Mg2Zn2SO3 (space group Cm) by GW (G0W0 from PBE) → calculated energy band gap 2.47 eV
In4AlP5 (space group I-4) by DFT-PBEsol (remark: without LO-TO splitting) → top zone-centre optical mode 408 cm⁻¹
orthorhombic V3Cu (space group Cmmm) by WC → electronic density of states near the Fermi level (within about 0.2 eV) 0.932 states/eV per atom, mean Fermi speed 3.224 10⁵ m/s
ramsdellite titanium dioxide, at 20 GPa by HISS → calculated min. direct gap 4.654 eV; vs lab value: TiO2 (anatase, I41/amd) at ambient pressure: smallest direct gap = 3.5 eV
monoclinic Ba4TeSI2 (space group P2/m) by PET-OMat-S (machine-learned potential) → bulk elastic modulus 23 GPa
WTiAl10 (space group P312) by PET-OMat-S (machine-learned potential) → lowest optical phonon frequency at Γ (imaginary shown as negative) 135.3 cm⁻¹
hexagonal LaPtP (space group P-6m2) by TPSS → formation energy per atom -1.36 eV atom⁻¹
B19 TiPd (space group Pmma), -1.2% biaxial strain in the (100) plane by BEEF-vdW → atomic volume 15.7 Å^3/atom; vs lab value: unstrained TiPd (Pm-3m): volume = 16.08 Å³/atom (diffraction)
HfZrTiTeO5 (space group P1) by rVV10 → lowest optical phonon frequency at Γ (imaginary shown as negative) 72.04 cm⁻¹
orthorhombic CaMgAgAuCd (space group C2221), lattice parameters set to CaMgAgAuZn values by r²SCAN+SOC → electronic density of states near the Fermi level (within about 0.2 eV) 0.448 states/eV per atom
rhombohedral ordered Ge0.7Si0.3 (space group R3m), under biaxial strain of +2.4% in the (11-20) plane, other dimensions fixed by Tersoff (force field) → lowest optical phonon frequency at Γ (imaginary shown as negative) 65.11 cm⁻¹
rhombohedral Hf2Mo3Cr (space group R-3m) by r²SCAN-L → atomic volume 17.2 Å^3/atom
tetragonal Lu2ZrIn (space group P4/mmm) by HISS → electronic density of states near the Fermi level (within about 0.2 eV) 0.716 states/eV per atom, mean Fermi speed 4.562 10⁵ m/s
trigonal Li2ThBr6 (space group P-31m) by HSE06+D3(BJ) → atomic volume 27.9 Å^3/atom
monoclinic Ca4PAsBr2 (space group P2/m) by DFT (r2SCAN) → lowest optical phonon frequency at Γ (imaginary shown as negative) 64.38 cm⁻¹, average electronic part of the relative permittivity 5.187, long-wavelength index of refraction (isotropic average) 2.277
TaTi2MoP4 (space group Pmm2) by DFT (LDA) → formation energy per atom -1.02 eV atom⁻¹